Calculated properties

C5 Ti2 V2 W1 (#166); MACE-MPA-0 (machine-learned potential); shear modulus (Hill average) 185.9 GPa; Young's modulus (Hill average) 467.9 GPa; elastic constant C11 576.3 GPa; elastic constant C12 192.2 GPa; elastic constant C13 225.8 GPa; elastic constant C33 473.2 GPa
Mg3CdCu2Te6 (Pm); SevenNet-l3i5 (machine-learned potential); shear modulus (Hill average) 11.24 GPa; Young's modulus (Hill average) 30.12 GPa; Poisson's ratio (Hill average) 0.340; longitudinal speed of sound in a polycrystal 3.154 km/s; transverse speed of sound in a polycrystal 1.552 km/s; elastic Debye temperature 163.5 K
NbP (I41md); AM05; shear modulus (Hill average) 112.5 GPa; Young's modulus (Hill average) 285.5 GPa; elastic constant C11 350.2 GPa; elastic constant C12 171.2 GPa; elastic constant C13 139.9 GPa; elastic constant C33 276.0 GPa; vs experimental value: C11 350 GPa (tetragonal non-centrosymmetric, single crystal, 77 K, ultrasound pulse-echo), C33 270 GPa (tetragonal non-centrosymmetric, single crystal, 77 K, ultrasound pulse-echo)
Sn2GeSeTe2 (P-3m1); BLYP; shear modulus (Hill average) 26.80 GPa; Young's modulus (Hill average) 64.85 GPa; elastic constant C11 70.85 GPa; elastic constant C12 16.91 GPa; elastic constant C13 24.17 GPa
In2 Lu1 Si1 (#123); PET-MAD-S 1.6 (machine-learned potential); shear modulus (Hill average) 30.67 GPa; Young's modulus (Hill average) 79.90 GPa; elastic constant C11 116.2 GPa; elastic constant C12 50.69 GPa; elastic constant C13 45.67 GPa; elastic constant C33 94.92 GPa
PdSi (P213); MACE-MPA-0 (machine-learned potential); shear modulus (Hill average) 23.29 GPa; Young's modulus (Hill average) 65.48 GPa; elastic constant C11 139.4 GPa; elastic constant C12 104.0 GPa; elastic constant C44 27.98 GPa
W2MoO9 (Cmmm); PBEsol; shear modulus (Hill average) 113.1 GPa; Young's modulus (Hill average) 280.6 GPa; Poisson's ratio (Hill average) 0.241; longitudinal speed of sound in a polycrystal 7.690 km/s; transverse speed of sound in a polycrystal 4.494 km/s
wurtzite AlAs (P63mc); MACE-MPA-0 (machine-learned potential); shear modulus (Hill average) 34.47 GPa; Young's modulus (Hill average) 91.17 GPa; elastic constant C11 132.6 GPa; elastic constant C12 66.16 GPa; elastic constant C13 53.11 GPa; elastic constant C33 161.3 GPa; vs experimental value: AlAs (F-43m): shear modulus 42.4 GPa, Young's modulus 116 GPa
As2 Fe1 V1 (#31); MACE-MPA-0 (machine-learned potential); shear modulus (Hill average) 73.92 GPa; Young's modulus (Hill average) 183.2 GPa; Poisson's ratio (Hill average) 0.239; longitudinal speed of sound in a polycrystal 5.427 km/s; transverse speed of sound in a polycrystal 3.177 km/s; elastic Debye temperature 429.6 K
Hf2Nb2N3 (R3m); PET-OMat-S (machine-learned potential); shear modulus (Hill average) 95.58 GPa; Young's modulus (Hill average) 250.8 GPa; elastic constant C11 361.7 GPa; elastic constant C12 136.1 GPa; elastic constant C13 157.9 GPa; elastic constant C33 374.7 GPa
InAl3O6 (R-3); MACE-MPA-0 (machine-learned potential); shear modulus (Hill average) 101.8 GPa; Young's modulus (Hill average) 262.2 GPa; elastic constant C11 376.8 GPa; elastic constant C12 154.3 GPa; elastic constant C13 110.7 GPa; elastic constant C33 356.1 GPa
Al2 Ga1 P2 Sb1 (#156); PBE; shear modulus (Hill average) 38.22 GPa; Young's modulus (Hill average) 95.54 GPa; elastic constant C11 117.4 GPa; elastic constant C12 39.37 GPa; elastic constant C13 30.57 GPa; elastic constant C33 137.0 GPa
Ag3 Al2 Cu2 Ni1 (#38); PET-OMat-S (machine-learned potential); shear modulus (Hill average) 27.80 GPa; Young's modulus (Hill average) 77.26 GPa; Poisson's ratio (Hill average) 0.390; longitudinal speed of sound in a polycrystal 4.384 km/s; transverse speed of sound in a polycrystal 1.864 km/s; elastic Debye temperature 256.6 K
Cd8 S2 Se3 Te3 (#6); Stillinger-Weber (force field); shear modulus (Hill average) 26.81 GPa; Young's modulus (Hill average) 68.14 GPa; Poisson's ratio (Hill average) 0.271; longitudinal speed of sound in a polycrystal 3.890 km/s; transverse speed of sound in a polycrystal 2.181 km/s; elastic Debye temperature 234.8 K
rock salt cesium fluoride (#225); PBE; shear modulus (Hill average) 9.80 GPa; Young's modulus (Hill average) 25.48 GPa; elastic constant C11 39.17 GPa; elastic constant C12 12.31 GPa; elastic constant C44 7.92 GPa; vs experimental value: shear modulus 9.61 GPa (NaCl structure, polycrystal, 298 K, Voigt-Reuss-Hill average of single-crystal constants, from single-crystal elastic constants), Young's modulus 25.41 GPa (NaCl structure, polycrystal, 298 K, Voigt-Reuss-Hill average of single-crystal constants, from single-crystal elastic constants), C11 50.8 GPa (300 K), C12 12.45 GPa (300 K), C44 7.03 GPa (NaCl structure)
Al1 C2 Ge1 Ta4 (#187); SevenNet-l3i5 (machine-learned potential); shear modulus (Hill average) 74.46 GPa; Young's modulus (Hill average) 196.2 GPa; elastic constant C11 265.3 GPa; elastic constant C12 123.6 GPa; elastic constant C13 140.1 GPa; elastic constant C33 274.0 GPa
gallium phosphide (GaP); r2SCAN+D4; shear modulus (Hill average) 59.25 GPa; Young's modulus (Hill average) 145.8 GPa; elastic constant C11 144.7 GPa; elastic constant C12 62.72 GPa; elastic constant C44 75.83 GPa; vs experimental value: shear modulus 56.5 GPa, Young's modulus 140 GPa, C11 142 GPa (293 K), C12 62.53 GPa (zincblende, single crystal, 300 K, n-type, 1-8e16 cm-3), C44 70.5 GPa (single crystal, 298 K)
Cu1 O6 Ti2 Y1 (#31); SevenNet-0 (machine-learned potential); shear modulus (Hill average) 42.34 GPa; Young's modulus (Hill average) 111.9 GPa; Poisson's ratio (Hill average) 0.322; longitudinal speed of sound in a polycrystal 5.709 km/s; transverse speed of sound in a polycrystal 2.928 km/s; elastic Debye temperature 431.7 K
La3 O6 Sc1 (#146); MACE-MPA-0 (machine-learned potential); shear modulus (Hill average) 43.63 GPa; Young's modulus (Hill average) 113.4 GPa; elastic constant C11 175.6 GPa; elastic constant C12 76.89 GPa; elastic constant C13 48.85 GPa; elastic constant C33 157.0 GPa
Ce2ZrS6 (P-3m1); PBEsol; shear modulus (Hill average) 24.71 GPa; Young's modulus (Hill average) 67.93 GPa; elastic constant C11 136.4 GPa; elastic constant C12 69.81 GPa; elastic constant C13 80.16 GPa; elastic constant C33 93.56 GPa
In3 La1 (#221); PET-OMAD-S (machine-learned potential); shear modulus (Hill average) 27.34 GPa; Young's modulus (Hill average) 70.90 GPa; elastic constant C11 89.30 GPa; elastic constant C12 42.50 GPa; elastic constant C44 30.34 GPa; Poisson's ratio (Hill average) 0.297
zirconium silicon telluride (ZrSiTe) (#129); LDA; shear modulus (Hill average) 49.51 GPa; Young's modulus (Hill average) 118.2 GPa; elastic constant C11 206.8 GPa; elastic constant C12 51.41 GPa; elastic constant C13 52.06 GPa; elastic constant C33 44.20 GPa
C2 Nb1 Si1 (#160); PET-OMAD-S (machine-learned potential); shear modulus (Hill average) 76.77 GPa; Young's modulus (Hill average) 203.8 GPa; elastic constant C11 334.5 GPa; elastic constant C12 105.2 GPa; elastic constant C13 130.0 GPa; elastic constant C33 374.2 GPa
Nd2MnO4 (I4/mmm); SevenNet-0 (machine-learned potential) (remark: doubtful: it relaxed to a cell whose proportions differ from the given one's by over 8%); shear modulus (Hill average) 47.85 GPa; Young's modulus (Hill average) 126.9 GPa; elastic constant C11 223.4 GPa; elastic constant C12 139.8 GPa; elastic constant C13 54.66 GPa; elastic constant C33 182.3 GPa